DFT results

* vanadium(IV) selenide (VSe₂) (P-6m2), freestanding sheet, 1-layer: rVV10 max. atomic spin moment ms 0.989 μB
* V6WO12 (R-3), (11-20) surface, 8.9 Å film: DFT-HSE06 max. atomic spin moment ms 1.660 μB
* MnBeTe₂ (Cm): DFT (LDA) (remark: not the ground state) max. atomic spin moment ms 4.222 μB
* Cu2FeSiS4 (Pmn21): DFT-PBEsol max. atomic spin moment ms 3.012 μB; vs measured: ordered moment 2.9 μB (for Fe, give or take 0.1, at 2 K, by neutron diffraction, on a powder)
* Mg₃MnO₄(100) slab (I4/mmm), 4.3 Å slab: HSE12 (remark: not the ground state) max. atomic spin moment ms 4.391 μB
* Mn₂TiSe₄(010) slab (Cm), 7.0 Å slab: HISS max. atomic spin moment ms 4.645 μB
* nickel(II) metavanadate (NiV₂O₆) (C2/c): DFT-PBEsol max. atomic spin moment ms 1.487 μB
* Ba₂CuP₂O₈ (C2/m): vdW-DF-cx (remark: not the ground state) max. atomic spin moment ms 0.000 μB
* BaMnS₂O₈ (R-3): AK13 max. atomic spin moment ms 4.705 μB
* Co₃NiCu₂(11-20) slab (P-6m2), 7.4 Å slab: HISS max. atomic spin moment ms 2.214 μB
* CdI2-type cobaltous bromide, freestanding sheet, 2 monolayers: DFT-HSE06 max. atomic spin moment ms 2.651 μB
* double perovskite strontium aluminum tantalate, Zn-for-Ta substitution (Zn(Ta)), 1/4 substitution: DFT-PBEsol max. atomic spin moment ms 0.255 μB
* Ga₃NPAs (P3m1), neutral As monovacancy (V(As)) (site 1 of 2), cell size N_atoms = 36: optPBE-vdW max. atomic spin moment ms 0.201 μB
* BaSrCrNbO₆ (F-43m): DD-r2SCANH (remark: not the ground state) max. atomic spin moment ms 2.826 μB
* Ba₂LaRuO₆ (R-3): optB88-vdW (remark: not the ground state) max. atomic spin moment ms 1.888 μB; vs measured: Ba2LaRuO6 (P-1): ordered moment 1.96 μB (powder, for Ru, neutron diffraction)
* Ni₂SnO₄ (Fd-3m): PBEsol+U max. atomic spin moment ms 1.734 μB
* Cr₆Rh₅Pt (Immm): DFT (LDA) (remark: doubtful: the run may have ended in a false, metastable or unconverged electronic or spin state) max. atomic spin moment ms 0.000 μB
* Mg₂CrAl₃S₈ (R-3m): TM max. atomic spin moment ms 2.890 μB
* LiCrGe2O6 (C2/c), (001) surface, 10.2 Å film: DFT-r2SCAN max. atomic spin moment ms 2.501 μB
* In3FeIr4O14 (R-3m): DFT-HSE06 (remark: doubtful) max. atomic spin moment ms 4.157 μB
* Fe3B7O13Cl (R3c): r2SCAN+rVV10 max. atomic spin moment ms 3.498 μB
* FeBi₂F₈(001) slab (C2/m), 8.8 Å slab: DFT-HSE06 max. atomic spin moment ms 3.605 μB
* BaVRuO₆(11-20) slab (P312), 5.1 Å slab: DFT-PBEsol (remark: not the ground state) max. atomic spin moment ms 0.431 μB
* Sr₂OTe (P4/nmm), P-for-Te substitution (P(Te)), 1/8 substitution: EV93 (remark: doubtful: differences from other cells or methods may come from unequal k-meshes, smearings or other settings) max. atomic spin moment ms 0.300 μB
* Ba₂PoMnO₆(110) slab (Fm-3m), 8.7 Å slab: r2SCAN+rVV10 (remark: not the ground state) max. atomic spin moment ms 3.551 μB
* calcium manganese diphosphate (CaMnP₂O₇) (P-1): DFT (LDA) max. atomic spin moment ms 4.822 μB
* VPt3SSe7 (Pm): HISS max. atomic spin moment ms 1.870 μB
* SrCuCo2F8 (Cmmm): PBEsol+SOC max. atomic spin moment ms 2.756 μB, maximum magnitude of the site-projected orbital moment 0.200 μB
* vanadium trichloride (VCl₃) (C2/m), freestanding sheet, 1-layer: HSE06+D3(BJ) max. atomic spin moment ms 1.845 μB
* Zn₃S₂Te (Imm2), neutral Zn monovacancy (V(Zn)) (next to 3 S and 1 Te), cell size N_atoms = 30: DD-r2SCANH max. atomic spin moment ms 0.150 μB
* MgSc₂MnO₆(11-20) slab (R-3), 7.9 Å slab: r2SCAN+rVV10 max. atomic spin moment ms 2.621 μB
* rubidium trichloromanganate (RbMnCl₃) (P4/mbm): DFT-PBEsol (remark: not the ground state) max. atomic spin moment ms 4.442 μB; vs measured: RbMnCl3 (phase not stated): ordered moment 4.2 μB (for Mn, 4.2 K, from (102) magnetic line, neutron diffraction)